DFT results

As measured, TiO (Fm-3m) has a volume of 9.11 Å³/atom (diffraction).
Q: What does hybrid DFT (HSE06) give for titanium monoxide (TiO) [#187]?
A: The volume per atom is 9 Å³/atom.

Q: What does MACE-MPA-0+D3(BJ) (machine-learned potential) give for ZrTiPt2Si2 [#115] (-2.4% biaxial strain parallel to (100))?
A: The volume per atom is 17 Å³/atom.

Experiment gives Ti2Sn (P63/mmc) at ambient pressure a volume of 17.81 Å³/atom (diffraction).
Task: estimate the DFT (r2SCAN) result for Ti2Sn [P63/mmc] (at 4 GPa).
Answer: volume per atom 18 Å³/atom

Q: What does MACE-MPA-0 (machine-learned potential) give for TiNbVW [#216]?
A: The volume per atom is 16 Å³/atom.

Measurements on CsI (Pm-3m) at ambient pressure find a volume of 47.62 Å³/atom (diffraction).
Q: What does vdW-DF give for CsCl-type cesium iodide (at a pressure of 1 GPa)?
A: The volume per atom is 47 Å³/atom.

Task: estimate the DFT-PBEsol result for BeHgZn2S4 [#160].
Answer: volume per atom 19 Å³/atom

Q: What does DFT-PBEsol give for LaCuAuGe2 [#119]?
A: The volume per atom is 19 Å³/atom.

Q: What does hybrid DFT (HSE06) give for CaRu2O6 [P-31m]?
A: The volume per atom is 13 Å³/atom.

Experimentally, unstrained Ag (P63/mmc) has a volume of 18.04 Å³/atom (diffraction).
Task: estimate the hybrid DFT (HSE06) result for 4H-silver [#194] (-2% biaxial strain parallel to (0001)).
Answer: volume per atom 17 Å³/atom

Q: What does hybrid DFT (HSE06) give for MgCd3Te3S [#8]?
A: The volume per atom is 32 Å³/atom.

Task: estimate the DFT (r2SCAN) result for Fe2Co [I4/mmm].
Answer: volume per atom 12 Å³/atom

Task: estimate the GAM result for LiIn2AsS2 [#119].
Answer: volume per atom 26 Å³/atom

Q: What does MACE-MPA-0+D3(BJ) (machine-learned potential) give for K2CaSnO4 [#10]?
A: The volume per atom is 15 Å³/atom.

Q: What does DFT (LDA) give for Mg2YLu2In [#156]?
A: The volume per atom is 24 Å³/atom.

Task: estimate the EAM (force field) result for Ni4Au [#12].
Answer: volume per atom 12 Å³/atom

In experiments on CdF2 (Fm-3m), the volume is 13.03 Å³/atom (diffraction).
Q: What does DFT (r2SCAN) give for fluorite cadmium fluoride [#225]?
A: The volume per atom is 13 Å³/atom.

Task: estimate the DFT (LDA) result for Pb3Se4 [Pbam].
Answer: volume per atom 27 Å³/atom

Q: What does HSE12s give for FeRhCoSi [#216] (+2% uniaxial strain parallel to [001])?
A: The volume per atom is 12 Å³/atom.

Task: estimate the DFT (r2SCAN) result for Ta2S5 [#15].
Answer: volume per atom 22 Å³/atom

Q: What does SevenNet-0 (machine-learned potential) give for NbRhPtZn [#22]?
A: The volume per atom is 15 Å³/atom.

Task: estimate the DFT-PBEsol result for kesterite Cu2ZnGeTe4.
Answer: volume per atom 27 Å³/atom

Q: What does SCAN+rVV10 give for La3AlC [Pm-3m]?
A: The volume per atom is 28 Å³/atom.

Q: What does PET-OMat-S (machine-learned potential) give for Pb3MgSe2Te2 [#160]?
A: The volume per atom is 30 Å³/atom.

Task: estimate the HSEsol+SOC result for BeGePAs [#9].
Answer: volume per atom 18 Å³/atom

In the lab, unstrained LaCuO3 (R-3c) shows a volume of 11.54 Å³/atom (diffraction).
Task: estimate the hybrid DFT (HSE06) result for rhombohedral LaCuO3 (-1.5% biaxial strain parallel to (10-10)).
Answer: volume per atom 12 Å³/atom

Task: estimate the vdW-DF2 result for Cs2MoBr5 [#123] (remark: not the ground state).
Answer: volume per atom 42 Å³/atom

Q: What does hybrid DFT (HSE06) give for Hf4CN3 [Pmmm]?
A: The volume per atom is 12 Å³/atom.

Task: estimate the DFT-PBEsol result for Ag3AsSe4 [#215].
Answer: volume per atom 25 Å³/atom

Q: What does DFT (r2SCAN) give for Hg3ZnSeTe3 [#25] (+0.8% biaxial strain parallel to (001))?
A: The volume per atom is 32 Å³/atom.

Task: estimate the DFT (r2SCAN) result for V6IrAu [Pm-3].
Answer: volume per atom 14 Å³/atom

As measured, unstrained Cu2ZnSnS4 (I-4) has a volume of 20.02 Å³/atom (293 K, diffraction).
Q: What does N12 give for CZTS (Cu2ZnSnS4) [#121] (+2.25% uniaxial strain parallel to [100])?
A: The volume per atom is 20 Å³/atom.

Q: What does DFT-PBEsol give for Cs4Na2AsP [#187]?
A: The volume per atom is 38 Å³/atom.